Benchmark for B-type AlP3O9

Volume. Calculations give 13.91 Å³/atom with r2SCAN+rVV10 and 14.08 Å³/atom with r2SCAN. In the lab it is 13.98 Å³/atom (296 K, diffraction).